DFT results

Q: What does rev-vdW-DF2 give for I1 In2 P1 (space group P6̄m2) (P = 2 GPa)?
A: The volume is 34.0 Å³/atom.

Q: What does DFT-PBEsol give for Ge2 Th3 (space group P4/mbm)?
A: The volume is 25.5 Å³/atom.
When it is measured, the volume is 26.51 Å³/atom (diffraction).

Q: What does MACE-MPA-0 (machine-learned potential) give for Li2 Nb1 O6 Ta1 (space group C2)?
A: The volume is 12.6 Å³/atom.

Q: What does PET-MAD-S 1.6 (machine-learned potential) give for CuAu-I ordered InGaAs2 (space group P-4m2)?
A: The volume is 25.6 Å³/atom.

Task: estimate the PET-OMat-S (machine-learned potential) result for β-PtO2 (space group Pnnm) (-1.2% biaxial strain in the (001) plane).
Answer: volume 10.9 Å³/atom

Task: estimate the PET-OMAD-S+D3(BJ) (machine-learned potential) result for B3 Ga2 P5 (space group Imm2) (uniaxially strained by -1.2% along [001]).
Answer: volume 14.1 Å³/atom

Q: What does DFT-PBE give for Co1 Ni1 Si6 Ti1 (space group P3m1)?
A: The volume is 14.2 Å³/atom.

Q: What does DFT-PBEsol give for Ag1 In1 S2 (space group Fdd2)?
A: The volume is 23.8 Å³/atom.
Experiment gives Ag1 In1 S2 (R-3m) a volume of 19.76 Å³/atom (diffraction).